First-principles data

With PET-OMAD-S (machine-learned potential), we obtain for ilmenite-type MgGeO3 (R-3, #148) a K_0 of 174 GPa. Measurements on it find a bulk modulus of 180 GPa (single crystal, high-pressure single-crystal X-ray diffraction). Calculations on RhNiAl2 (Fm-3m) with DFT-PBEsol yield a K_0 of 189 GPa.